Measurements on EuTe (Fm-3m) find a highest zone-centre phonon of 109.5 cm⁻¹ (film, 5 K, far-infrared transmission). rocksalt europium(II) telluride was studied in vdW-DF3-opt2 (remark: without LO-TO splitting), where its top zone-centre optical mode equals 120 1/cm.
In experiments on BaWO4 (I41/a), the highest zone-centre phonon is 925 cm⁻¹ (spontaneous Raman). tetragonal barium tungstate was studied in DFT (r2SCAN) (remark: without LO-TO splitting), where its top zone-centre optical mode equals 938 1/cm.